In experiments on SrBiO2Br (Cmcm), the volume is 20.88 Å³/atom (diffraction). With SevenNet-0 (machine-learned potential), we obtain for monoclinic SrBiO₂Br in #11 a volume per atom of 23.9 A^3/atom.
Calculations on orthorhombic Rh₇Si in #25 with GFN1-xTB (tight binding) yield a volume per atom of 14.3 A^3/atom.
With PET-OMAD-S (machine-learned potential), we obtain for monoclinic BeCdSnPbAs₄ in #5 a volume per atom of 25.4 A^3/atom.
Calculations on Pd3AgCu3AuIn4 in P3m1 with SevenNet-0 (machine-learned potential) yield a volume per atom of 17.2 A^3/atom.
With PET-OMat-S (machine-learned potential), we obtain for Hf5ZrAlAs2 in Amm2 a volume per atom of 19.8 A^3/atom.
With HSEsol, we obtain for monoclinic Hf₂Zr₄Pt₃AuNi₂Al₆ in #8 a volume per atom of 16.8 A^3/atom.
Calculations on orthorhombic LaFeCoAsN in #36 with r2SCAN meta-GGA (remark: doubtful) yield a volume per atom of 15.0 A^3/atom.
With HSE06 hybrid DFT, we obtain for hexagonal LaNiPt₃Ga₆ in #187 a volume per atom of 16.7 A^3/atom.